Calculated properties

Compound; Symmetry; Case; observed; Theory; Remark; Result
orthorhombic Co2Pt2NiAl5; Amm2, no. 38; +2.4% uniaxial strain parallel to [010]; -; r2SCAN; doubtful; largest spin moment on one atom 0.988 μB
monoclinic C8H20AuF6N4P; C2/m, no. 12; at p = 4 GPa; -; rev-vdW-DF2; -; theoretical band gap 3.28 eV
trigonal Al3Co4Ag; P3m1, no. 156; -; -; PET-OMat-S (machine-learned potential); -; bulk modulus 124 GPa
triclinic PPbF7; P-1, no. 2; -; -; optPBE-vdW; -; theoretical band gap 5.50 eV
CdMg3S3Se; Amm2; -; -; PET-MAD-S 1.6 (machine-learned potential); without LO-TO splitting; highest zone-center phonon frequency 335 cm⁻¹
rhombohedral Sc4AuAg2Cd; R-3m, no. 166; +3% axial strain along [0001] at fixed cross-section; -; PBEsol; -; "density of states within about 0.2 eV of the Fermi level 0.906 states/eV per atom; energy relative to the unstrained cell 8.629 meV/atom; uniaxial stress, positive in tension 4.398 GPa"
triclinic C9H8BrNO2; P-1, no. 2; at p = 6 GPa; -; HSE06+D3; doubtful; mean electron effective mass 3.45 electron masses
Ga2TeS; R3m; -1% uniaxial strain along [1-100]; -; PBEsol+D3(BJ); -; theoretical band gap 0.34 eV
tetragonal carbon disulfide; P42/mnm, no. 136; -; -; DD-r2SCANH; -; theoretical band gap 5.78 eV
rhombohedral PdZrF6; R-3, no. 148; at p = 4.5 GPa; -; r2SCAN+rVV10; -; density of states within about 0.2 eV of the Fermi level 1.099 states/eV per atom
tetragonal Ta8Mg; I4/mmm, no. 139; -; -; PBEsol; -; volume 17.9 Å³ per atom
orthorhombic VCoSi; Pnma, no. 62; [100]–[010] shear strain: +3.6%; -; r2SCAN; -; "mean distance to the nearest neighbour 2.293 Å; shortest distance from V to its first shell of neighbours 2.452 Å; longest distance from V to its first shell of neighbours 3.124 Å"
trigonal CrV2WN4; P3m1, no. 156; ordered, space group P3m1, 9% unlike pairs; -; RPA@r2SCAN; -; energy relative to the P-6m2 order with 18% unlike pairs 8.716 meV/atom
CaAl2Te4; I422; -; -; PET-OMAD-S (machine-learned potential); -; "shear modulus (Hill average) 15.68 GPa; Young's modulus (Hill average) 39.79 GPa; elastic constant C11 36.24 GPa; elastic constant C12 24.78 GPa; elastic constant C13 15.63 GPa; elastic constant C33 81.25 GPa"
AgSbS16F6; C2/c; at 0.5 GPa; AgSbS16F6 (C2/c) at ambient pressure: volume 21.92 Å³/atom (diffraction); LDA; -; volume 19.0 Å³ per atom
orthorhombic ordered Ba0.5Sr0.5Mg2.5Cd2.5; Pmmm, no. 47; -; -; PET-OMat-S (machine-learned potential); -; formation energy -0.20 eV per atom